Calculated properties

PET-MAD-S 1.6 (machine-learned potential) predicts that Ge5SiN8 (I-4) (-1.2% biaxial strain in the (001) plane) has a total energy per atom referenced to zero strain of 2.761 meV per atom and a ⟨σ∥⟩ (tension positive) of -3.390 GPa.
DFT (PBEsol) gives Al2 N4 Sc1 Y1 (#25) a directionally averaged hole effective mass (harmonic mean) of 0.421 m0.
DFT (PBE) predicts that hexagonal WSi2 (P6422) has a V/N of 14 Å3/atom. Experiment gives WSi2 (I4/mmm) a volume of 13.48 Å³/atom (diffraction).
PBE+D3(BJ) gives Ba1 N2 Si1 (#160) (cell parameters taken from PbSiN2) a lowest zone-centre optic mode frequency (negative when imaginary) of 103.7 cm⁻¹.
PET-MAD-S 1.6 (machine-learned potential) predicts that Ge2 Si3 Sn1 (#156) (-0.5% equibiaxial strain in (0001)) has a V/N of 23 Å3/atom.
DFT (PBEsol) gives Mn3Se2Te (P3m1) a density of electronic states g(E) within roughly 0.4 eV on either side of the Fermi level of 0.720 states/eV per atom, a spin polarization near the Fermi level of 0.59 % and a largest atomic spin magnetic moment of 4.016 Bohr magnetons.
PET-OMat-S (machine-learned potential) gives Nb1 O8 Ti1 V2 (#35) (-1% uniaxial strain parallel to [001]) a V/N of 11 Å3/atom.
PBE+D3(BJ) predicts that Mo2 S3 Se1 (#11) (+1% uniaxial strain parallel to [010]) has a theoretical minimum vertical band gap of 1.309 eV.
DFT (PBEsol) gives Al2 In2 S3 Se1 (#6) (+1.5% equibiaxial strain in (010)) a V/N of 23 Å3/atom.
PET-OMAD-S (machine-learned potential) gives Mg2 S1 Te1 (#156) (-2.4% equibiaxial strain in (11-20)) a V/N of 27 Å3/atom.
PET-OMat-S (machine-learned potential) predicts that Cd2 Cr1 Fe1 Pt2 (#160) (remark: not the ground state) has a ΔHf of 0.2 eV per atom.
MACE-MPA-0 (machine-learned potential) predicts that La2 O6 Sc1 Y1 (#156) has an elastic tensor component C11 of 141.5 GPa, an elastic tensor component C12 of 167.2 GPa, an elastic tensor component C13 of 78.90 GPa, an elastic tensor component C33 of 136.3 GPa and an elastic tensor component C44 of 30.61 GPa.
PET-OMAD-S+D3(BJ) (machine-learned potential) predicts that NaSbF6 (Fm-3m) (+0.8% uniaxial strain along [110]) has a V/N of 18 Å3/atom. In the lab, unstrained NaSbF6 (Fm-3m) shows a volume of 17.13 Å³/atom (diffraction).
hybrid DFT (HSE06) predicts that Ge1 Pb1 Si14 (#111) has a theoretical VBM–CBM gap of 0.5 eV.
PBE+D3(BJ) gives Al1 As1 P2 Sb2 (#8) (remark: doubtful: the gap is so narrow that the bands may be inverted) a directionally averaged hole effective mass (harmonic mean) of 0.396 m0.
DFT (PBE) gives HfNb4N5 (Immm) (at 4 GPa) a length of lattice vector a of 3.113 Å, a unit cell dimension b of 4.383 Å, a c lattice constant of 15.98 Å, a volumetric mass density of 9.450 g/cc, a mean NN distance of 2.193 Å and an average distance from the Nb site to its 6 nearest neighbors of 2.229 Å.
LAK predicts that an ultrathin sheet of Ag1 I2 In1 (uniaxial ε = -1.6% along the shortest lattice translation) has a VBM depth below vacuum of 5.6 eV.
DFT (r2SCAN) gives Ni8In2Se (P4/mmm) a density of electronic states g(E) within roughly 0.4 eV on either side of the Fermi level of 0.614 states/eV per atom.
DFT (r2SCAN) gives As1 Br6 Cs2 Rb1 (#225) (+1.5% equibiaxial strain in (001), other strain components zero) a conduction-band effective mass of 0.54 m0.
PBE+U gives Fe1 Mn6 O8 (#12) a largest atomic spin magnetic moment of 4.510 Bohr magnetons.
DFT (PBE) predicts that Cd2 Hg1 Te3 (#119) (remark: doubtful: the gap is so narrow that the bands may be crossed or inverted) has a theoretical VBM–CBM gap of 0.1 eV.
MEAM (force field) gives Fe3 Mn1 (#12) (+2% equibiaxial strain in (001)) a V/N of 12 Å3/atom.
PBE+D3(BJ) predicts that SrHgPI (Pmm2) (remark: without LO-TO splitting) has a highest Γ-point phonon frequency of 318 cm⁻¹.
DFT (PBE) gives CdMg2O3 (P3m1) a V/N of 14 Å3/atom.
DFT (PBEsol) gives Hf1 O6 Ru1 Sr2 (#87) (cell parameters taken from Sr2TiRuO6) a mean NN distance of 2.050 Å and an average distance from the Hf site to its 6 nearest neighbors of 2.004 Å.
SCAN gives Hf3 N7 Ti4 (#166) a density of electronic states g(E) within roughly 0.4 eV on either side of the Fermi level of 0.362 states/eV per atom.
MS2 gives Mn (#229) a magnetic moment of 0.0 μ_B/atom.
DFT-LDA gives C2 Mo1 Nb1 Ta2 (#156) (remark: doubtful: it includes the strain energy of another functional's geometry) a ΔHf of -0.5 eV per atom.
r2SCAN+D4 gives LaSbN2I2 (Pmm2) (at 4 GPa) (remark: doubtful) a density of electronic states g(E) within roughly 0.2 eV on either side of the Fermi level of 0.156 states/eV per atom.
DFT (r2SCAN) gives Hg1 S1 (#186) (initially P63mc, polymorph 2) a bulk modulus of 58 GPa. As measured, Hg1 S1 (phase not stated) has a bulk modulus of 68.6 GPa.
DFT (PBE) predicts that Ag6 In1 Sn1 (#123) (+3% equibiaxial strain in (001), other strain components zero) has a density of electronic states g(E) within roughly 0.2 eV on either side of the Fermi level of 0.305 states/eV per atom.
DFT (PBE) gives Al2 C3 Nb1 (#71) a volumetric mass density of 4.886 g/cc, a mean NN distance of 2.154 Å, a length of lattice vector a of 3.093 Å, a unit cell dimension b of 4.445 Å, a c lattice constant of 9.042 Å and an average distance from the Al site to its 6 nearest neighbors of 2.174 Å.